Computed values

Within PBEsol, In4Sb3Bi in #8 is found to have a volume per atom of 35.4 Å³ per atom. Within PET-MAD-S 1.6 (machine-learned potential), Au3InBi4 in P-3m1 is found to have a volume per atom of 27.1 Å³ per atom. Within r2SCAN, WHf2SiC4 in #156 (at 4 GPa) is found to have a volume per atom of 13.4 Å³ per atom. Within PET-OMat-S (machine-learned potential), RuMo in #221 is found to have a volume per atom of 15.1 Å³ per atom. Within PBE, Cd2EuNa in #123 is found to have a volume per atom of 28.6 Å³ per atom. NbRuSr2O6 in #87 was studied in MACE-MPA-0 (machine-learned potential), where its volume per atom equals 13.1 Å³ per atom. TlNaF4 in #166 was studied in PET-MAD-S 1.6 (machine-learned potential), where its volume per atom equals 13.4 Å³ per atom. Within PET-MAD-S 1.6+D3(BJ) (machine-learned potential), HfGeZrTiO8 in #82 (+1.6% (001) biaxial strain) is found to have a volume per atom of 10.7 Å³ per atom. Within PBEsol+U, MoWO6 in #225 (+1% (001) biaxial strain) is found to have a volume per atom of 13.9 Å³ per atom. Within GFN1-xTB (tight binding), AlGaIn2N4 in #40 is found to have a volume per atom of 14.7 Å³ per atom. rhombohedral perovskite AlLaO3 was studied in SevenNet-l3i5 (machine-learned potential), where its volume per atom equals 11.1 Å³ per atom. When it is measured, the volume is 11.05 Å³/atom (diffraction). Within PBE, CdSb in #61 (+0.5% (001) biaxial strain) is found to have a volume per atom of 30.5 Å³ per atom. When unstrained CdSb (Pbca) is measured, the volume is 28.46 Å³/atom (diffraction). TaNb2C3 in Immm (+1% biaxial strain in the (001) plane) was studied in PBE, where its volume per atom equals 11.4 Å³ per atom. Within PBE, Cu3Co in #47 (+2% (001) biaxial strain) is found to have a volume per atom of 12.0 Å³ per atom. Within PBEsol, TiWSiGe in #25 is found to have a volume per atom of 14.9 Å³ per atom. HfRuMoN3 in I4mm was studied in PBEsol, where its volume per atom equals 10.6 Å³ per atom. ScPS2Te2 in #5 was studied in PET-OMAD-S+D3(BJ) (machine-learned potential), where its volume per atom equals 25.1 Å³ per atom. NiSi in #59 (+2.4% (100) biaxial strain) was studied in LDA, where its volume per atom equals 11.1 Å³ per atom. As measured, unstrained NiSi (Pnma) has a volume of 12.15 Å³/atom (diffraction). Zr2ScKO6 in #25 was studied in PBEsol, where its volume per atom equals 14.2 Å³ per atom. Ba2ZrTiO6 in P4/mmm (+1% biaxial strain in the (110) plane) was studied in rigid-ion Morse (force field), where its volume per atom equals 14.0 Å³ per atom. Within PBE, WVC2 in Pmm2 is found to have a volume per atom of 10.0 Å³ per atom. Within LDA, FeCdF4 in #123 is found to have a volume per atom of 11.2 Å³ per atom. Within LDA, ZrSnS2Se2 in Cm (+2.4% biaxial strain in the (100) plane) is found to have a volume per atom of 23.5 Å³ per atom. CrAg2O4 in #63 was studied in PET-OMAD-S (machine-learned potential), where its volume per atom equals 13.4 Å³ per atom. Experiment gives CrAg2O4 (Pnma) a volume of 13.99 Å³/atom (diffraction). SiGe in #40 (uniaxial strain ε = -2% along [010]) was studied in PBEsol, where its volume per atom equals 21.3 Å³ per atom. Within rev-vdW-DF2, PtHf2Se4Te2 in #156 is found to have a volume per atom of 25.1 Å³ per atom. CoRb2P2O7 in #9 was studied in PBE+U, where its volume per atom equals 18.5 Å³ per atom. In4SSeTe4 in #12 (at 4 GPa) was studied in PBE+D3(BJ), where its volume per atom equals 25.5 Å³ per atom. Within PW91, MgO in #225 is found to have a volume per atom of 9.8 Å³ per atom. When it is measured, the volume is 9.34 Å³/atom (300 K, diffraction). Within PBEsol, GaCu2ScO4 in #164 (-3% (0001) biaxial strain) is found to have a volume per atom of 11.3 Å³ per atom. NbS2 in #164 was studied in PBE+D2, where its volume per atom equals 19.5 Å³ per atom. Within r2SCAN, CaCu5-type Cu5La is found to have a volume per atom of 15.6 Å³ per atom.